Simulation summary

| compound | symmetry | theory | theoretical band gap Eg [eV] | measured |
|---|---|---|---|---|
| CoNi2Cu2 | P4/nmm | r²SCAN | 0.0 | - |
| CuCrS2 | P63mc | HSE06 | 1.8 | CuCrS2 (R3m): band gap 0.83 eV (nanostructure, UV-vis-NIR absorption) |
| VAu2N | I4/mmm | r²SCAN | 0.0 | - |
| LiVWO6 | P-1 | HSE06 | 4.5 | - |